According to DFT (LDA), a neutral O-site vacancy (next to 1 Al and 2 Ga) in monoclinic Al2Ga2GeO8 (C2/m, monoclinic) (39-atom supercell, elemental reference states) (remark: doubtful: it includes the strain energy of another functional's geometry) has an E_form of 4.57 eV.
At the rev-vdW-DF2 level, a sheet of monoclinic Pt3SnS2Se6 (P2/m, monoclinic) (1-layer-thick film) shows an electron affinity (EA) of 4.66 eV.
According to DFT (LDA), monoclinic Li3Na3Cl4Br2 (C2/m, monoclinic) has an E_form of -2.00 eV/atom.
According to DFT (PBEsol), a neutral Se-site vacancy (3-fold site) in cubic GaMo4Se8 (26-atom supercell, elemental reference states) has an E_form of 3.60 eV.
According to DFT (PBEsol), Y on the Ba site in hexagonal barium disilicide (P6/mmm, hexagonal) (1-in-12 replacement) has a DOS within ~0.4 eV of E_F of 0.513 states/eV per atom.
According to PET-OMat-S (machine-learned potential), the (100) surface of MnFeNi2 (I-4m2) (5.3 Å film) has a γ_surf of 2.29 J m-2.
According to DFT (PBEsol), a neutral Mg-on-Rh antisite defect in cubic ordered Mg0.5Zn0.5Rh2O4 (F-43m, cubic) (cell size N_atoms = 28) has an avg. 1NN radial relaxation around the defect (+ outward, − inward) of 0.040 Å and a displacement d_max of the most displaced host atom of 0.074 Å.
According to DFT (PBEsol), a (11-20)-oriented surface of rhombohedral ordered Mg0.2Hg0.2Zn0.6S (R3m, rhombohedral) (5.8 Å thick) has a γ_surf of 0.47 J m-2.
According to LAK, a sheet of WMoO6 (Pmc21) (2 layers) (remark: doubtful) has an electron affinity (EA) of 8.35 eV.
According to DFT (PBEsol), a neutral N-site vacancy (site 2 of 5) in trigonal Al6N5P (P3m1, trigonal) (cell size N_atoms = 36) has an avg. 1NN radial relaxation around the defect (+ outward, − inward) of -0.032 Å and a displacement d_max of the most displaced host atom of 0.134 Å.
According to DFT (PBEsol), tetragonal SnSi2Ge3 (I-4m2, tetragonal) has an elastic modulus C33 of 117.0 GPa, an elastic modulus C44 of 55.22 GPa, a Poisson's ratio from the Hill-averaged bulk and shear moduli of 0.232, a Vickers hardness predicted by an empirical model of 6.945 GPa, an isotropic aggregate V_P of 5.349 km/s and a v_t (polycrystal) of 3.158 km/s.
At the DFT (PBEsol) level, Au substituting for Mg (site 3 of 5) in Mg5ZnO6 (Amm2) (1 in 20) shows a total spin magnetic moment of the cell of 1 Bohr magnetons and a largest single-site spin moment (m_max) of 0.379 Bohr magnetons.
At the DFT (LDA) level, a (110)-oriented surface of rock-salt indium monoselenide (4.2 Å thick) shows a work function Φ of 5.24 eV. Experiment gives InSe (R3m) a work function of 4.5 eV ((001) face, XPS secondary-electron cutoff).
According to DFT (r2SCAN), a neutral Si-on-Ir antisite defect in monoclinic Ni3IrSi4 (Pm, monoclinic) (32-atom supercell, elemental reference states) (remark: doubtful: it includes the strain energy of another functional's geometry) has an E_form of 3.37 eV.
According to AM05, the (0001) surface of CaSnO3 (R-3) (20.3 Å film) has an ionization energy of 4.06 eV. When CaSnO3 (Pnma) is measured, the ionisation energy is 8.207 eV (film, 17 nm, in situ UPS).
At the MACE-MPA-0 (machine-learned potential) level, monoclinic ThBaTe4 (C2/m, monoclinic) shows a G_H of 12.08 GPa, a Young's modulus E in the Hill approximation of 32.57 GPa, a Poisson's ratio from the Hill-averaged bulk and shear moduli of 0.348, an isotropic aggregate V_P of 2.770 km/s, a v_t (polycrystal) of 1.338 km/s and a θ_D^el of 135.5 K.
According to DFT (r2SCAN), hexagonal PdBi (P6_3/mmc, hexagonal) has a cell parameter a of 4.273 Å and a lattice constant c of 5.741 Å. When it is measured, a = 4.23, c = 5.69 Å (sobolevskite).
At the DFT (PBE) level, a (100)-oriented surface of orthorhombic SnPbSTe (Pmmn, orthorhombic) (4.4 Å thick) shows a γ_surf of 0.14 J m-2.
According to WC, a (11-20)-oriented surface of rhombohedral ordered Ga0.5Al0.5N (R3m, rhombohedral) (7.9 Å thick) has a calculated smallest valence-to-conduction band gap at the same k-point of 1.816 eV.
At the MACE-MPA-0 (machine-learned potential) level, a neutral N vacancy (site 3 of 3) in Sc4InN5 (R-3m) (30-atom cell, from the pure elements) shows an E_form of 3.63 eV.
At the DFT (PBEsol) level, orthorhombic NbTiSrBaO6 (Pmmm, orthorhombic) shows a DOS within ~0.4 eV of E_F of 0.212 states/eV per atom, a G_H of 103.9 GPa, a Young's modulus E in the Hill approximation of 262.0 GPa, a mixing enthalpy with respect to P4/mmm Sr2TiNbO6 and P4/mmm Ba2TiNbO6 of 1.892 meV per atom, a Poisson's ratio from the Hill-averaged bulk and shear moduli of 0.261 and an isotropic aggregate V_P of 7.298 km/s.
At the DFT (PBE) level, a (11-20)-oriented surface of α-lithium metaaluminate (12.7 Å thick) shows an ionization energy of 5.83 eV.
According to DFT (PBE), a (001)-oriented surface of orthorhombic Sb3N5 (Cmcm, orthorhombic) (15.6 Å thick) (remark: doubtful: it includes the strain energy of another functional's geometry) has a γ_surf of 1.37 J m-2.
According to rev-vdW-DF2, Ga on the Zn site in trigonal ZnCd2S3 (P3m1, trigonal) (1-in-4 replacement) has a calculated widest gap in the density of states around E_F of 0.704 eV and a calculated E_gap (HOMO-LUMO) of 0.000 eV.